Computed values

CaMg3CuSe5 (space group Imm2) was studied in r²SCAN, where its atomic volume equals 21 Å^3/atom. Within PET-OMat-S (machine-learned potential), CuCo6Pd (space group Amm2) is found to have an atomic volume of 12 Å^3/atom. elemental iron (space group Fm-3m) was studied in MACE-MPA-0 (machine-learned potential), where its atomic volume equals 10 Å^3/atom. Experimentally, Fe (Im-3m) has a volume of 11.73 Å³/atom (diffraction). Within r²SCAN, Ca2Mn2VO8 (space group C2) is found to have an atomic volume of 12 Å^3/atom. Within EAM (force field), Co3Cu3Ni2 (space group P2/m) is found to have an atomic volume of 11 Å^3/atom. Within HSE06, Sc2ZrNiCu2AlGa2 (space group Amm2) is found to have an atomic volume of 16 Å^3/atom. Tl2HgBr4 (space group C2/m) was studied in PBEsol, where its atomic volume equals 33 Å^3/atom. Within r²SCAN, Au4In (space group I4/m) is found to have an atomic volume of 18 Å^3/atom. Within r²SCAN, MgZr3Ir2NiAl2 (space group Amm2) is found to have an atomic volume of 17 Å^3/atom. FrKScAgCl6 (space group F-43m) was studied in r²SCAN, where its atomic volume equals 28 Å^3/atom. Within HSE06, InAl3As3Bi (space group Cm) is found to have an atomic volume of 26 Å^3/atom. Ta2W2O11 (space group R-3m) was studied in rVV10, where its atomic volume equals 16 Å^3/atom. TaPtSi (space group Pnma) was studied in vdW-DF3-opt1, where its atomic volume equals 15 Å^3/atom. La5As3PSb (space group Cm) was studied in MACE-MPA-0 (machine-learned potential), where its atomic volume equals 30 Å^3/atom. Within PBEsol, La4B2O3N2 (space group Cm) is found to have an atomic volume of 14 Å^3/atom. WMo2Al (space group P42/mmc) was studied in HSE06, where its atomic volume equals 15 Å^3/atom. Within r²SCAN, BeZn3S4 (space group I-42m) is found to have an atomic volume of 18 Å^3/atom. Within r2SCAN+rVV10, CrCu8 (space group I4/mmm) is found to have an atomic volume of 12 Å^3/atom. Within PBEsol, Ca2Pd2Cu (space group Fdd2) is found to have an atomic volume of 20 Å^3/atom. YSc5C2 (space group C2/m) was studied in PET-OMAD-S (machine-learned potential), where its atomic volume equals 20 Å^3/atom. LiMnF4 (space group P21/c) was studied in MACE-MPA-0 (machine-learned potential), where its atomic volume equals 12 Å^3/atom. Zr4Ta2Si5 (space group C2/m) was studied in HSE03+SOC, where its atomic volume equals 20 Å^3/atom. ordered Fe3Si0.5Ge0.5 (space group P4/mmm) was studied in SevenNet-0 (machine-learned potential), where its atomic volume equals 11 Å^3/atom. Within PBEsol, BeZnS2 (space group Pmn21) is found to have an atomic volume of 17 Å^3/atom. LaTlSSe (space group R3m) was studied in SevenNet-0 (machine-learned potential), where its atomic volume equals 31 Å^3/atom. FrRbK2Cl4 (space group P2/m) was studied in PBEsol, where its atomic volume equals 35 Å^3/atom. Within PET-OMat-S (machine-learned potential), Pt2Pd2Sn (space group C2/m) is found to have an atomic volume of 16 Å^3/atom. Within PBEsol, Yb2Pd3Ir (space group R-3m) (remark: doubtful: two programs disagree under PBEsol) is found to have an atomic volume of 18 Å^3/atom. Within HSE06+D3, ZrP2O6F2 (space group P-3m1) is found to have an atomic volume of 14 Å^3/atom. Within r²SCAN, BaIr4Ge6 (space group I-42m) is found to have an atomic volume of 19 Å^3/atom. Sr4Ni3PdIn4 (space group Pm) was studied in PBEsol, where its atomic volume equals 23 Å^3/atom. Within PET-MAD-S 1.6 (machine-learned potential), HT-TiPtGe (space group Pnma) is found to have an atomic volume of 16 Å^3/atom.